{"formula": "SnNi3Nb3GeSi2", "sg": "Pm, #6", "xc": "PET-OMat-S (machine-learned potential)", "B0 [GPa]": 149}
{"formula": "HP3-SiS2", "xc": "PBE", "theoretical density [g/cm3]": 2.201, "average nearest-neighbour interatomic distance [Å]": 2.154, "cell parameter a [Å]": 5.650, "c lattice constant [Å]": 8.716, "mean distance d_avg of the 4 nearest atoms from the Si site [Å]": 2.154, "experimental value": "a = 5.42, c = 8.718 Å (diffraction); SiS2 (Ibam): density 2020 kg/m³ (298 K)"}